Crystal  Symmetry  Case  Theory  Result  expt.
triclinic C10H8Br2Cl2N2Pd  P-1  at 1 GPa  HSE06+D3(BJ)  V/N 13 A^3/atom  C10H8Br2Cl2N2Pd (P-1) at ambient pressure: volume 14.00 Å³/atom (150 K, diffraction)
Fe6AlGe  P-6m2  no spin  optPBE-vdW  theoretical energy band gap 0.0 eV  -